Calculated properties

When orthorhombic LiYFe in Pnma, no. 62 is calculated with GGA-PBE, the volume is 19.5 Å3/atom. When rock-salt ScN in Fm-3m, no. 225 is calculated with r²SCAN, the volume is 11.5 Å3/atom. Measurements on it find a volume of 11.39 Å³/atom (diffraction).